Simulation summary

Ta2WRu intermetallic (P4/mmm), (110)-oriented surface, film 11.2 angstroms in thickness by MACE-MPA-0 (machine-learned potential) => surface formation energy 2.68 J/m^2
niobium telluride NbTe4 (P4/mcc) by PBEsol (remark: doubtful: it includes the strain energy of another functional's geometry) => E_form -0.28 eV per atom
B2 RuAl, (110)-oriented surface, film 4.2 angstroms in thickness by PBE => work function 4.70 eV
barium scandium zirconium oxide BaSc2ZrO6 (Pmc21) by MACE-MPA-0 (machine-learned potential) => G_VRH 65.30 GPa, E_VRH 170.9 GPa, highest Γ-point phonon frequency of the simulation cell 654.9 cm⁻¹, Hill-averaged Poisson ratio 0.309, longitudinal acoustic velocity (polycrystalline average) 6.713 km/s, transverse elastic wave velocity in the polycrystal 3.531 km/s
TiMoTe2Se2, sheet by HSE06 => calculated energy gap 0.39 eV
Ga4PAs3 (Cm), (010) surface, 6.0 Å film by HSE06@PBE => calculated energy gap 0.96 eV [experiment: Ga4PAs3 (alloy, F-43m): band gap 1.72 eV (film, photoluminescence)]
scandium aluminum nitride ScAlN2 (R-3m), (10-10)-oriented surface, film 4.3 angstroms in thickness by LDA => E_vac − E_VBM 3.74 eV
InGa5N6 (Cm), neutral In-on-Ga antisite (site 5 of 5), 36-atom cell, from the pure elements by MACE-MPA-0 (machine-learned potential) => formation energy 1.44 eV
NiPd intermetallic (P-3m1), (10-10)-oriented surface, film 4.7 angstroms in thickness by PBE => average distance from each atom to its closest neighbor 2.481 Å, height difference between the highest and lowest nuclei in the film 3.220 Å, separation of the closest pair of atoms 2.407 Å
beryllium oxide BeO (P42/mnm), neutral vacancy on the Be sublattice, supercell size: 32 atoms, chemical potential limit: Be-rich by RPBE+D3 (remark: doubtful: it includes the strain energy of another functional's geometry) => formation energy 8.69 eV
SnSiO4 (Pmn21), (100)-oriented surface, film 8.9 angstroms in thickness by PBEsol => electron affinity (EA) 5.89 eV
niobium vanadium oxide NbVO4 (F222) by PBEsol => density of states within about 0.4 eV of the Fermi energy 0.526 states/eV per atom, degree of spin polarisation around EF 85.35 %, maximum local spin moment 1.293 μB
Ga2SeS (R3m), Cl at the S position (site 1 of 2), 1 out of 8 by rev-vdW-DF2 => energy of substitution 0.92 eV
Ge3Sb2SeS2Te3 (Cm) by LDA => electron band mass 0.16 m0
indium titanium fluoride InTiF4 (P-43m), (110)-oriented surface, film 7.2 angstroms in thickness by PBEsol => average distance from each atom to its closest neighbor 1.942 Å, separation of the closest pair of atoms 1.803 Å
Ga2AlPAs2 (Cm), (010)-oriented surface, film 5.9 angstroms in thickness by PBEsol => calculated energy gap 0.23 eV
GaAlNAs (P3m1), (11-20)-oriented surface, film 7.2 angstroms in thickness by PBE => average distance from each atom to its closest neighbor 2.014 Å, height difference between the highest and lowest nuclei in the film 6.683 Å, separation of the closest pair of atoms 1.815 Å
BN, 2D slab by HSE06 => electron affinity (EA) 0.95 eV
B20 RuSi, (001)-oriented surface, film 21.3 angstroms in thickness by PBE => surface formation energy 2.10 J/m^2
indium gallium nitride InGaN2 (R3m), (11-20)-oriented surface, film 10.2 angstroms in thickness by PBE => E_vac − E_VBM 5.28 eV
Hf3TiS8, sheet by SevenNet-0 (machine-learned potential) => E_form -1.49 eV per atom
lutetium niobium vanadium oxide Lu2NbVO8 (I-4) by HSE06+D3(BJ) => calculated largest spacing between adjacent energy levels near the Fermi level 4.327 eV, calculated electronic gap between occupied and empty levels 4.327 eV
cobalt nickel silicide Co2NiSi6 (I4/mmm) by PBEsol (remark: doubtful: it includes the strain energy of another functional's geometry) => E_form -0.51 eV per atom
zirconium titanium nitride Zr2TiN3 (P-3m1), Hf at the Zr position, with 25% hafnium by PBEsol => a 3.144 Å, cell parameter along the c axis 7.654 Å